Simulation summary

When PdSn (Pm-3m) is calculated with PET-OMat-S (machine-learned potential), the ΔHf is -0.36 eV per atom.

We ran DFT-PBE on MoVSSe₃ (P3m1) and found that its net magnetization is 0.13 μB per atom.

We ran DFT-r2SCAN on ordered AgMg₀.₅Hg₀.₅AsS₃ (P1) (-0.75% [100] uniaxial strain) and found that its longest S bond length in the first coordination shell is 2.885 Å and its mean ε_trans is 0.248 %.

When ZrTi3N4 (R-3m) (-1.5% biaxial strain in the (0001) plane) is calculated with DFT-PBE, the V/N is 10.0 A^3/atom.

When ordered In₀.₅Ga₀.₅P₀.₅As₀.₅ (R3m) ((0001) in-plane biaxial strain of +1.5%) is calculated with GFN1-xTB (tight binding) (remark: without LO-TO splitting), the ω_max(Γ) is 315 cm^-1.

When PdNi (R-3m) is calculated with SevenNet-0 (machine-learned potential), the V/N is 13.4 A^3/atom.

When Ba₂TaTiO₆ (P4/mmm) is calculated with DFT-r2SCAN, the density ρ is 7.466 g/cm^3, the average nearest-neighbor distance is 2.173 Å, the a-axis length is 4.051 Å, the c is 8.127 Å and the ⟨dNN⟩ (Ti site, 6-fold coordination) is 2.036 Å.

We ran PBE+U on ordered Mg₀.₅Zn₃.₅CoO₅ (P3m1) and found that its maximum site-projected spin moment is 2.700 μB.

We ran DFT-r2SCAN on ordered Hf₀.₆Zr₀.₂Ti₀.₂N (Imm2) ((001) in-plane biaxial strain of -0.75%) and found that its V/N is 11.2 A^3/atom.

When Zn3SeTe2 (I-4m2) is calculated with r2SCAN+rVV10+SOC, the minimum optical phonon frequency ω_min at the Γ point (imaginary modes negative) is 52.44 cm^-1.

We ran DFT (LDA) on Hf3TiN4 (Cmmm) and found that its density of states N(E) averaged over approximately EF ± 0.2 eV is 0.357 states/eV per atom.

When sellaite (magnesium fluoride) is calculated with DFT-r2SCAN (remark: doubtful: it includes the strain energy of another functional's geometry), the E − E(Pa-3) is -56.25 meV/atom.

When Li₂InSn (Fm-3m) is calculated with DFT-PBEsol, the minimum optical phonon frequency ω_min at the Γ point (imaginary modes negative) is 80.24 cm^-1.

We ran HSE06@PBE on MgZnSn2O6 (Pm) (+1.5% uniaxial strain along [010]) and found that its computed lowest direct bandgap is 2.106 eV.

When GaAl₂B₂N₅ (R3m) is calculated with revPBE, the effective mass of electrons is 0.41 m_e.

We ran DFT-PBEsol on ordered Cd₀.₅Hg₀.₅S₀.₅Se₀.₅ (R3m) (under an applied pressure of 2 GPa) (remark: without LO-TO splitting) and found that its ω_max(Γ) is 262 cm^-1.

When BiMn₂InO₆ (R3) is calculated with DFT-PBE, the net magnetization is 0.80 μB per atom.

When Mg₄N (Pm-3m) is calculated with DFT-PBE, the incompressibility is 62 GPa.

We ran DFT-r2SCAN on PdPtNi₂ (Pmm2) and found that its net magnetization is 0.61 μB per atom.

Experiment gives Ga0.5Al1.5O3 (alloy, R-3c) a band gap of 7.88 eV (film, XPS energy-loss onset). When ordered Ga₀.₅Al₁.₅O₃ (Cm) ((001) in-plane biaxial strain of +1.5%) is calculated with SCAN, the computed bandgap is 4.41 eV.

We ran DFT-PBEsol on NaAuRe₂O₈ (I-4) (under an applied pressure of 6 GPa) (remark: doubtful) and found that its hole effective mass mh* harmonically averaged over directions is 3.716 m_e.

We ran MACE-MPA-0+D3(BJ) (machine-learned potential) on Ga₃BP₄ (R3m) and found that its stiffness matrix element C44 is 39.08 GPa, its ν (Hill average) is 0.306, its calculated Vickers hardness (empirical relation) is 6.417 GPa, its vL (polycrystal) is 6.175 km/s, its polycrystalline transverse sound velocity is 3.267 km/s and its elastic Debye temperature θD is 415.4 K.

We ran revPBE on a 2D sheet of TlGaTe₂ (thallium gallium telluride) (εyy = +1.5%, other strain components zero, y in-plane and ⊥ shortest lattice vector) (remark: doubtful) and found that its IP is 4.63 eV.

When Li4Ag2ZnGe (R3m) is calculated with MACE-MPA-0 (machine-learned potential), the ΔHf is -0.27 eV per atom.

We ran PET-MAD-S 1.6 (machine-learned potential) on Li₂AuBi (F-43m) (remark: without LO-TO splitting) and found that its ω_max(Γ) is 277 cm^-1.

When Ni₅Te₈ (P-3m1) ((11-20) in-plane biaxial strain of +0.8%) is calculated with PET-OMat-S (machine-learned potential), the V/N is 21.8 A^3/atom.

When GeAl (Cmmm) is calculated with DFT-r2SCAN, the density of states N(E) averaged over approximately EF ± 0.2 eV is 0.412 states/eV per atom and the average electron speed at the Fermi level is 14.61 10⁵ m/s.

When CdZnTe2 (P-4m2) (-1.5% uniaxial strain along [100]) is calculated with bond-order (force field), the strain energy is 0.849 meV/atom and the uniaxial tensile stress (negative in compression) is -0.593 GPa.

When CsFeCrF₆ (Imma) is calculated with PBE+U, the ΔHf is -2.98 eV per atom.

We ran GFN1-xTB (tight binding) on Sn₃Ge₂Si (Cm) and found that its elastic Debye temperature θD is 222.1 K.

Experiment gives HfPt (Pm-3m) a volume of 16.85 Å³/atom (diffraction). When B2 HfPt (Pm-3m) is calculated with DFT-PBEsol, the V/N is 17.9 A^3/atom.

When In6GaN7 (R3m) is calculated with DFT-PBEsol, the density ρ is 6.806 g/cm^3, the average nearest-neighbor distance is 2.110 Å, the a-axis length is 3.479 Å, the c is 59.82 Å and the ⟨dNN⟩ (N site, 4-fold coordination) is 2.133 Å.